formula, space group, system, lab value, method, remark, result
orthorhombic AlTa3, Immm, -, -, DFT-r2SCAN, -, density of states within about 0.2 eV of the Fermi energy 0.763 states/eV per atom; Fermi velocity averaged over the Fermi surface 3.562 10⁵ m/s
cubic MnHg3Se4, P-43m, "collinear AFM, moments changing sign from one (001) plane to the next", -, DFT-HSE06, doubtful: it includes the strain energy of another functional's geometry, energy relative to the FM-initialized state 18.91 meV per Mn atom
orthorhombic TaVAu4Ni2, C222, lattice fixed to that of TaVPt4Ni2, -, DFT-r2SCAN, -, average nearest-neighbor distance 2.677 Å; ⟨d⟩ from the Au site to its 12 NNs 2.711 Å
trigonal Pb2Mg4SSe5, P3m1, lattice fixed to that of Pb2Cd4SSe5, -, DFT-HSE06, -, computed E_g (direct) 1.950 eV
trigonal ZnBAsO5, P3121, -, -, SCAN+rVV10, doubtful: it includes the strain energy of another functional's geometry, ΔE_f -1.78 eV atom⁻¹
cubic SrPtGa, P213, -, -, DFT-PBEsol, -, density of states within about 0.4 eV of the Fermi energy 0.494 states/eV per atom
trigonal RbMgCrF6, P312, -, -, DFT-HSE06, -, computed band gap 5.49 eV
orthorhombic FeAlSe3, Cmc21, -, -, DFT-HSE06, -, max. atomic spin moment m_s 1.346 μ_B
monoclinic Na2GeN2, C2/m, -, -, DFT-HSE06, -, computed band gap 1.51 eV
tetragonal CdHg4Se2Te3, I-4m2, -, -, SG4, -, G_H 13.30 GPa; VRH Young's modulus 36.29 GPa; elastic tensor component C11 68.32 GPa; elastic tensor component C12 26.84 GPa; elastic tensor component C13 39.19 GPa; elastic tensor component C33 53.37 GPa
K2CaH4, I4/mmm, -, -, MS-B86bl, doubtful, reciprocal of the direction-averaged inverse hole effective mass 3.038 m_0
monoclinic C18H10F2N2O4, P21/c, -, "volume 10.41 Å³/atom (293 K, diffraction)", rVV10, -, V/N 9.7 Å³/atom
Heusler FeCo2Ge, Fm-3m, -, -, PBEsol+SOC, -, max. atomic spin moment m_s 2.749 μ_B; maximum magnitude of the site-projected orbital moment 0.071 μ_B
monoclinic C22H18B2, P21/c, pressurized to 4 GPa, -, HSE06+D3, -, length of lattice vector a 3.627 Å; lattice parameter b 9.811 Å; cell parameter along the c axis 18.20 Å; mass density 1.559 g/cm³; average nearest-neighbor distance 1.162 Å; shortest H–neighbor distance in the first coordination shell 1.078 Å
rhombohedral InGaAl3P5, R3m, "ε_biax = +3.6% in the (0001) plane, all other strains zero", -, GFN1-xTB (tight binding), -, energy relative to the unstrained structure 27.35 meV per atom; mean in-plane stress (negative in compression) 4.961 GPa
Y3NbO7, Pnma, on the lattice of La3NbO7, -, DFT (LDA), -, computed band gap 2.89 eV
Ti6NbAl5, P2/m, at 12 GPa, -, DFT-r2SCAN, -, V/N 15.0 Å³/atom
triclinic C10H12Br2CuN4O2, P-1, pressurized to 2 GPa, -, DFT (LDA), -, max. atomic spin moment m_s 0.441 μ_B
LiAlSiGeO6, P2, "+1% biaxial strain in the (010) plane, other dimensions held", -, DFT-HSE06, -, computed band gap 6.17 eV
trigonal Cu5Co7, P3m1, lattice fixed to that of Ru5Co7, -, DFT-r2SCAN, -, density of states within about 0.4 eV of the Fermi energy 0.721 states/eV per atom; electron spin polarization in an energy window around E_F -59.94 %; max. atomic spin moment m_s 1.986 μ_B
monoclinic ordered Al0.5Ga0.5Te, Cm, +1.5% equibiaxial strain in (001), -, HSE06+D3, -, computed band gap 1.26 eV
tetragonal Pt9AuSn2, P4/mmm, "ε_biax = +3% in the (001) plane, all other strains zero", -, DFT-HSE06, -, density of states within about 0.4 eV of the Fermi energy 0.666 states/eV per atom; energy relative to the unstrained structure 38.61 meV per atom; mean in-plane stress (negative in compression) 11.75 GPa
MoCu5, P-62m, -, -, DFT-PBEsol, -, computed band gap 0.00 eV
Ni3Co3Ga2, Pmmm, +2.4% biaxial strain in the (001) plane, -, DFT-PBEsol, -, density of states within about 0.2 eV of the Fermi energy 1.132 states/eV per atom; electron spin polarization in an energy window around E_F -75.23 %; max. atomic spin moment m_s 1.449 μ_B; energy relative to the unstrained structure 6.846 meV per atom; mean in-plane stress (negative in compression) 3.898 GPa
orthorhombic Lu2RhCuGe4, Amm2, -2% uniaxial strain parallel to [010], -, DFT-r2SCAN, -, length of lattice vector a 4.291 Å; lattice parameter b 3.879 Å; cell parameter along the c axis 17.29 Å; mass density 9.316 g/cm³; average nearest-neighbor distance 2.533 Å; shortest Lu–neighbor distance in the first coordination shell 2.999 Å
monoclinic Na2Li2MgZnTe4, Cm, +3.6% uniaxial strain parallel to [010], -, PBE0, -, computed band gap 2.50 eV
tetragonal Li2BaCrO4, I-42m, -, -, DFT-HSE06, -, G_H 31.41 GPa; VRH Young's modulus 83.59 GPa; elastic tensor component C11 134.5 GPa; elastic tensor component C12 70.50 GPa; elastic tensor component C13 55.03 GPa; elastic tensor component C33 115.7 GPa
rhombohedral K2CdSnCl6, R3, -, -, DFT-PBEsol, -, ΔE_f -1.47 eV atom⁻¹
orthorhombic HfRh5, Cmmm, -0.5% equibiaxial strain in (001), -, DFT-r2SCAN, -, V/N 14.6 Å³/atom
orthorhombic BaSn2, Pnma, -, -, DFT-HSE06, -, computed band gap 0.36 eV
trigonal ScInAl2O6, P-3m1, -, -, MACE-MPA-0 (machine-learned potential), -, elastic tensor component C44 125.4 GPa; ν_H 0.283; aggregate compressional wave velocity V_P 8.159 km/s; aggregate shear-wave velocity V_S 4.487 km/s; θ_D^el 670.8 K
orthorhombic Al5Ag, Pmma, -, -, r2SCAN-L, -, density of states within about 0.4 eV of the Fermi energy 0.360 states/eV per atom